Calculated properties

compound & symmetry & functional & volume [Å³/atom] & experimental value \\
\hline
Pt2Sb & Cmc21 & r2SCAN meta-GGA & 18.4 & - \\
Hf₂Co₃Al & P6₃/mmc & r2SCAN meta-GGA & 13.9 & - \\
FrLiMgSe₂ & I4̄m2 & r²SCAN+rVV10 & 28.0 & - \\
TiVZn & P2₁/m & r2SCAN meta-GGA & 15.0 & - \\
Sc2Zr & C2/c & r2SCAN meta-GGA & 24.2 & - \\
K₂TeS₄ & C2/m & r²SCAN+rVV10 & 26.4 & - \\
Sc₄FeRh₅ & P4/mmm & r2SCAN meta-GGA & 15.9 & - \\
Ca₃Pd₂Bi₃ & Cmcm & r²SCAN+rVV10 & 25.9 & - \\
BaCaCr2O8 & P-3m1 & r2SCAN meta-GGA & 17.3 & - \\
Mn₂Fe & C2/c & r2SCAN meta-GGA & 12.9 & - \\
Y₃Pd₂Ge₄ & C2/m & r2SCAN meta-GGA & 20.6 & - \\
beta-iron selenide & P4/nmm & r²SCAN+rVV10 & 21.0 & volume = 19.65 Å³/atom (293 K, diffraction) \\
ErScS₃ & Pnma & r2SCAN meta-GGA & 21.0 & - \\
SrAlGeF & P4/nmm & r2SCAN meta-GGA & 19.8 & - \\
α-thorium pyrophosphate & - & r2SCAN meta-GGA & 18.1 & - \\
Pd₇InSb₂P₂ & I4/mmm & r2SCAN meta-GGA & 18.6 & - \\